First-principles data

DFT (PBE) predicts that ZrTi$_{2}$Mo$_{2}$N$_{5}$ (C2/m, no. 12) (biaxially strained by -3% in the (001) plane) has a lattice constant a of 9.517 Å, a lattice constant b of 4.190 Å, a lattice constant c of 6.838 Å, a density of 7.424 g/cm³, a mean distance to the nearest neighbour of 2.072 Å and a shortest distance from Mo to its first shell of neighbours of 2.072 Å.

DFT (PBE) predicts that Al$_{3}$As$_{2}$Sb (I$\bar{4}$m2, no. 119) ((001)-plane biaxial strain: +2%, cell clamped out of plane) (remark: without LO-TO splitting) has a top optical phonon of 342 cm⁻¹.

r2SCAN meta-GGA gives Co2Pd3Ni3Ge8 (Pm) (+1.6% biaxial strain in the (100) plane, other dimensions held) a theoretical band gap of 0.0 eV.

DFT (PBEsol) predicts that PtCoO$_{2}$ delafossite (-4.5% uniaxial deformation along [11$\bar{2}$0]) has a volume of 10 Å³ per atom.

PBEsol+D3 gives In$_{3}$P$_{2}$As (Cm, no. 8) (Cm ordered phase, 39% dissimilar pairs) a theoretical smallest direct gap of 0.370 eV.

DFT-LDA predicts that ordered AlP$_{0.25}$As$_{0.75}$ (Cm, no. 8) has a hole mass (harmonic mean over directions) of 0.310 m_e.

DFT-LDA gives TiMoN$_{2}$ (P$\bar{6}$m2, no. 187) (+1% uniaxial deformation along [0001]) a density of states within about 0.2 eV of the Fermi level of 0.448 states/eV per atom.

r2SCAN meta-GGA predicts that metacinnabar (HgS) has a melting point of 787.7 K. Measurements on it find a melting point of 1098 K (black).

WC predicts that LaH$_{2}$F (P6/mmm, no. 191) (+0.8% uniaxial deformation along [11$\bar{2}$0]) has a volume of 17 Å³ per atom.

HSE06@PBE predicts that HfSi$_{2}$O$_{6}$ (C222, no. 21) has a theoretical smallest direct gap of 7.018 eV.

DFT (PBE) predicts that ferrite (Fe) has a density of states within about 0.2 eV of the Fermi level of 0.962 states/eV per atom, a mean Fermi velocity of 3.965 10⁵ m/s, a spin polarisation near the Fermi level of 47.85 %, a shear modulus (Hill average) of 85.96 GPa, a Young's modulus (Hill average) of 224.6 GPa and an elastic constant C11 of 278.8 GPa. When it is measured, the shear modulus is 82 GPa (polycrystal, electrolytic), the Young's modulus is 210 GPa (α, 293 K) and the C11 is 237 GPa (α, single crystal).

PET-MAD-S 1.6 (machine-learned potential) gives ordered Cd$_{0.25}$Hg$_{0.25}$Zn$_{0.5}$Te (Cm, no. 8) a volume of 32 Å³ per atom.

DFT (PBE) gives ordered Na$_{0.5}$Li$_{0.5}$BaAs (P$\bar{6}$2m, no. 189) a volume of 30 Å³ per atom.

DFT (PBEsol) gives Sr (Im-3m) a density of states within about 0.2 eV of the Fermi level of 1.147 states/eV per atom, a mean Fermi velocity of 2.841 10⁵ m/s, a shear modulus (Hill average) of 6.99 GPa, a Young's modulus (Hill average) of 17.71 GPa, an elastic constant C11 of 15.28 GPa and an elastic constant C12 of 11.33 GPa. When Sr (α (A1), Fm-3m) is measured, the shear modulus is 6.03 GPa (298 K) and the Young's modulus is 15.7 GPa (298 K).

DFT-LDA gives TiO$_{2}$(B) a volume of 12 Å³ per atom. In experiments on TiO2 (P42/mnm), the volume is 10.39 Å³/atom (300 K, diffraction).

r2SCAN meta-GGA gives AgNbO$_{3}$ (R$\bar{3}$, no. 148) a volume of 13 Å³ per atom. When AgNbO3 (Pbcm) is measured, the volume is 12.15 Å³/atom (292 K, diffraction).